First-principles data

γ-CuBr by SCAN => K0 50 GPa [expt.: bulk modulus = 36.6 GPa (powder, high-pressure neutron diffraction)]
CsCl-type RuAl by revPBE+D3 => K0 228 GPa [expt.: bulk modulus = 208 GPa]
MAX-phase Ti₂GeC by r²SCAN, Reuss's bound at 300 K => K0 159 GPa [expt.: bulk modulus = 211 GPa (MAX phase)]
AlAs by PBE0 => K0 76 GPa [expt.: bulk modulus = 77 GPa (zincblende)]
zircon-type ErVO₄ by revPBE => K0 123 GPa [expt.: bulk modulus = 134 GPa (single crystal, single-crystal XRD in helium)]
delafossite PdCrO₂ by vdW-DF2 => K0 151 GPa
mullite-type BiMn₂O₅ by PET-OMat, Reuss's bound at 300 K, on a structure that the potential relaxed and DFT didn't => K0 114 GPa [expt.: bulk modulus = 138 GPa (synchrotron powder XRD in diamond anvil cell)]
Ti₂SnC MAX phase (No. 194) by r²SCAN, Reuss's bound at 300 K => K0 139 GPa [expt.: bulk modulus = 152 GPa (211 MAX phase, hexagonal, powder, 300 K, high-pressure synchrotron XRD in DAC)]
Mn7SiO12 (I41/acd) by GGA-PBEsol => K0 179 GPa
Ti2GaN (P63/mmc) by AM05 => K0 172 GPa [expt.: bulk modulus = 189 GPa (hexagonal, fit to compression data up to about 50 GPa)]
monoclinic NaCrSi₂O₆ (No. 15) by r²SCAN0 => K0 141 GPa [expt.: bulk modulus = 134 GPa (with a fitted pressure derivative of 2.0, by high-pressure x-ray diffraction, on a single crystal)]
InAs by optB86b-vdW => K0 52 GPa [expt.: bulk modulus = 58 GPa]
zircon-type LuPO₄ (No. 141) by GGA-PBE => K0 141 GPa [expt.: bulk modulus = 169.3 GPa (Hill average of elastic constants measured by Brillouin scattering)]
magnesite (MgCO₃) by rev-vdW-DF2, Reuss's bound, as under hydrostatic pressure => K0 106 GPa [expt.: bulk modulus = 117 GPa]
cubic SrCl₂ by AM05 => K0 34 GPa [expt.: bulk modulus = 34.3 GPa]
orthorhombic Re₃B (No. 63) by PET-OMAD, Reuss's bound at 300 K, on a structure that the potential relaxed and DFT didn't => K0 350 GPa [expt.: bulk modulus = 393 GPa (synchrotron X-ray diffraction under pressure)]